## Y<sub>2</sub>Fe<sub>5</sub>Ni<sub>3</sub>B<sub>2</sub> in No. 183
r2SCAN results
energy of formation: -0.29 eV/atom

## NaSb in P21/c
HSEsol results
computed least direct gap: 1.11 eV
density: 4.14 g/cm³
experiment: band gap = 0.82 eV, density = 4.03 g/cm³ (monoclinic, calculated from crystal structure)

## In6ReO12 in R-3
r2SCAN with the gap of HSE06, with independent particles results
film's extinction coefficient k at 193 nm: 0.59
film's refractive index n at 193 nm: 1.88

## Ca<sub>3</sub>AlN<sub>3</sub> in No. 176
r2SCAN results
net moment: 0.00 μB/atom

## KSrNb2O6F in Imma
r2SCAN results
net moment: 0.00 μB/atom

## SbAsSe<sub>3</sub> in No. 62
r2SCAN+rVV10 results
volume: 25.9 Å³/atom

## YHf<sub>3</sub>Ir<sub>2</sub> in No. 42
r2SCAN results
energy of formation: -0.70 eV/atom

## Y2Cu2Sn in P4/mbm
MS2 results
energy of formation: -0.49 eV/atom

## YInSe<sub>2</sub> in No. 166
HSE06 results
complexity factor of the electrons in HSE06: 7.1
electron mass in HSE06, in the lightest direction: 0.64 mₑ
electron mass in HSE06, in the heaviest direction: 1.80 mₑ
least vertical distance from the electrons' band to the next, near its edge, in HSE06: 0.01 eV
assured complexity factor of the electrons in HSE06: 7.1
assured density-of-states mass of the electrons in HSE06: 3.00 mₑ

## L1₁-ordered PtCu
the bands' velocities (r2SCAN, with PBEsol's spin-orbit correction) results
plasma energy in r2SCAN: 6.47 eV

## HfSe in No. 187
r2SCAN results
remark: only rough, in a semimetal
ratio of the second-greatest to the greatest of the three principal plasma energies: 0.74

## rock-salt CaO in Fm-3m
Slack's formula on r2SCAN's elastic constants results
lattice thermal conductivity at 300 K by Slack's formula: 78.4 W/(m K)
experiment: thermal conductivity = 13.9 W/(m K) (ceramic, pore-free)

## ScMn<sub>6</sub>Sn<sub>4</sub>Ge<sub>2</sub> in No. 191
r2SCAN results
density: 7.34 g/cm³
energy above competing phases: 13 meV/atom
cohesive energy: 3.61 eV/atom
states at Fermi level: 0.55 per eV per atom

## YMg<sub>2</sub>In<sub>3</sub> in No. 65, (151) surface
r2SCAN results
surface energy: 0.87 J/m2

## ordered Mg<sub>0.75</sub>Cd<sub>0.25</sub>S in No. 215
r2SCAN results
lattice thermal conductivity in its best direction at 300 K by the Boltzmann equation in r2SCAN: 12.69 W/(m K)

## PbS in No. 62
r2SCAN+rVV10 results
lattice thermal conductivity along a at 300 K by the Boltzmann equation in r2SCAN: 0.83 W/(m K)
lattice thermal conductivity along b at 300 K by the Boltzmann equation in r2SCAN: 2.34 W/(m K)
lattice thermal conductivity along c at 300 K by the Boltzmann equation in r2SCAN: 2.18 W/(m K)
free path beyond which half of the heat is carried at 300 K by the Boltzmann equation in r2SCAN: 8.5 nm
mean lattice thermal conductivity with one isotope of each element at 300 K by the Boltzmann equation in r2SCAN: 1.79 W/(m K)
share of the heat-carrying phonons' scattering that is by four-phonon collisions at 300 K by the Boltzmann equation in r2SCAN: 10.0 %
experiment: PbS (Fm-3m): thermal conductivity = 3 W/(m K) (300 K, less the electrons' part, quoted experimental lattice conductivity), thermal conductivity = 2.3 W/(m K) (polycrystal, 295 K, laser flash)